Calculated properties

Crystal, Symmetry, System, Method, Average volume per atom [A^3/atom], experimental value
C7H5I2NO2, P-1, -, HSE06+D3(BJ), 13, -
In2TiF6, P-3m1, -, HSE06 hybrid DFT, 17, -
Y4BiSb3, Cmmm, -, PET-OMat-S (machine-learned potential), 30, -
Ag12Al5Zn, P-62m, -, HSE06 hybrid DFT, 17, -
ScB12, Fm-3m, -, r2SCAN meta-GGA, 8, volume 7.80 Å³/atom (diffraction)
Sc2MnMoO6, R3, -, r2SCAN meta-GGA, 12, -
TiNAt, Pmmn, -, vdW-DF2, 24, -
TiPtGe, P4/nmm, +1.5% biaxial strain in the (001) plane, PET-OMAD-S (machine-learned potential), 18, -